LiBC5 in Amm2, (010) surface, 11.5 Å film | PBEsol+D3(BJ) | calculated minimum vertical band gap 1.136 eV
GaAl2As2P in Cm, (010) surface, 10.0 Å film | MS2 | calculated minimum vertical band gap 1.426 eV
CuIInP(112̄0) surface in R3m, film thickness 18.6 Å | PBEsol | calculated minimum vertical band gap 0.814 eV
HgS₄Zn₃(010) surface in Cm, film thickness 7.9 Å | HSE06@PBE | calculated minimum vertical band gap 2.925 eV
Cu₂InLaO₄(010) surface in C2/m, film thickness 3.6 Å | PBE | calculated minimum vertical band gap 1.667 eV
corundum-type Ga₂O₃(0001) surface, film thickness 6.8 Å | HSE06@PBE | calculated minimum vertical band gap 4.546 eV; vs experimental value: bulk Ga2O3 (α (corundum), R-3c): smallest direct gap = 5.3 eV
anhydrite (CaSO4) in Cmcm, (100) surface, 10.5 Å film | r2SCAN | calculated minimum vertical band gap 6.543 eV
Pb3Cd2Te5 in C2/m, (100) surface, 12.8 Å film | PBE | calculated minimum vertical band gap 1.008 eV
AgF₂Li(110) surface in I4̄2d, film thickness 5.5 Å | HSE06@PBE | calculated minimum vertical band gap 4.028 eV
CaCu₂Sb₂Sr(112̄0) surface in P3̄m1, film thickness 9.0 Å | PBEsol | calculated minimum vertical band gap 0.489 eV
AlN in F4̄3m | r2SCAN | calculated minimum vertical band gap 4.618 eV; vs experimental value: AlN (F-43m): smallest direct gap = 5.93 eV (film, spectroscopic ellipsometry)
PtS₂Se₂Sn in Pm, ultrathin sheet, 1-layer slab | vdW-DF-cx | calculated minimum vertical band gap 1.362 eV
GaAlAsSb in P3m1, (11-20) surface, 8.3 Å film | PBEsol | calculated minimum vertical band gap 1.339 eV
Cd₂Hg₃Se₂Te₃(010) surface in Cm, film thickness 6.9 Å | HSEsol | calculated minimum vertical band gap 1.663 eV
InSb, (110)-oriented film, approximately 9 Å thick | HSE06 | calculated minimum vertical band gap 1.310 eV
CuPt-ordered AsIn₂P | PBE+D3(BJ) (remark: doubtful: the gap is so narrow that the bands may be crossed or inverted) | calculated minimum vertical band gap 0.068 eV
BiSbTe₃ in P2₁/m, ultrathin sheet, layer count 2 | PBE0@PBE | calculated minimum vertical band gap 1.235 eV
InGaAlAs3 in P63mc, (10-10) surface, 7.1 Å film | LDA | calculated minimum vertical band gap 0.926 eV
SSeZn₂ in P6₃mc | HSE06@PBE | calculated minimum vertical band gap 2.402 eV
AlBN₂(010) surface in Pmc2₁, film thickness 5.0 Å | PBE | calculated minimum vertical band gap 2.716 eV
Bi₂Sb₂Se₃Te₃ in C2/m, ultrathin sheet, 1-layer slab | HSE06 | calculated minimum vertical band gap 1.349 eV
MoSeTe in P6₃mc, ultrathin sheet, layer count 2 | LDA | calculated minimum vertical band gap 0.942 eV
O₂Zr, (010)-oriented film, around 8 angstroms thick, outermost zirconium swapped out for tin | TPSS | calculated minimum vertical band gap 1.922 eV
AsGa₂Sb(112̄0) surface in P3m1, film thickness 8.4 Å | optB86b-vdW | calculated minimum vertical band gap 1.025 eV; vs experimental value: bulk GaAs0.5Sb0.5 (alloy, F-43m): band gap = 0.81 eV
nantokite (ClCu), (110) face, film thickness 7.5 Å | HSE06 | calculated minimum vertical band gap 3.313 eV; vs experimental value: bulk ClCu (sphalerite, F-43m): band gap = 3.4 eV (4.2 K, direct)
BiClTe in P6₃mc, ultrathin sheet, layer count 2 | HSE06@PBE | calculated minimum vertical band gap 1.757 eV; vs experimental value: BiClTe (P63mc): band gap = 0.77 eV (an absorption edge that doping may raise slightly, at 5 K, by infrared transmission, on thin flakes)
monoclinic HfO2 in P21/c, (010) surface, 7.7 Å film | HSE06@PBE | calculated minimum vertical band gap 3.347 eV; vs experimental value: bulk HfO2 (monoclinic, P21/c): smallest direct gap = 5.61 eV (powder, 300 K, diffuse reflectance)
As₂BaGa₂(010) surface in P2₁/c, film thickness 9.9 Å | PBEsol | calculated minimum vertical band gap 0.710 eV
NbOBrI in C2, sheet, 2 layers | HSE06@PBE | calculated minimum vertical band gap 1.855 eV
GaAlS3 in C2/m, (100) surface, 22.7 Å film | r2SCAN | calculated minimum vertical band gap 1.189 eV
In₂SSe in P6₃mc, ultrathin sheet, layer count 2 | r²SCAN+D3(BJ) | calculated minimum vertical band gap 1.625 eV
O₃ScY(112̄0) surface in P3m1, film thickness 3.5 Å | PBE | calculated minimum vertical band gap 3.365 eV